Simulation summary

At the LAK level, dysprosium(III) sulfide (space group Pnma) shows an average volume per atom of 22.2 Å³/atom. When it is measured, the volume is 21.38 Å³/atom (diffraction).

At the r²SCAN+rVV10 level, sigma-phase Ta2Al shows an average volume per atom of 16.8 Å³/atom.

At the vdW-DF-cx level, CoGa3 (space group P42/mnm) shows an average volume per atom of 15.3 Å³/atom. Experimentally, it has a volume of 15.60 Å³/atom (diffraction).

According to PBE+D3, K3Nb2AsSe11 (space group Cc) has an average volume per atom of 26.8 Å³/atom. In the lab, it shows a volume of 27.76 Å³/atom (diffraction).

According to DFT-PBEsol, niobium pentafluoride (space group C2/m) (remark: it relaxed far from the starting structure) has an average volume per atom of 18.7 Å³/atom. In the lab, it shows a volume of 14.72 Å³/atom (diffraction).

According to HSEsol, LuAg2 (space group I4/mmm) has an average volume per atom of 19.8 Å³/atom.

At the r²SCAN+D3 level, C15 GdFe2 (space group Fd-3m) shows an average volume per atom of 16.5 Å³/atom.

At the B3LYP level, Ba3Dy2P4S16 (space group Pbcn) shows an average volume per atom of 27.2 Å³/atom. In experiments on it, the volume is 24.72 Å³/atom (293 K, diffraction).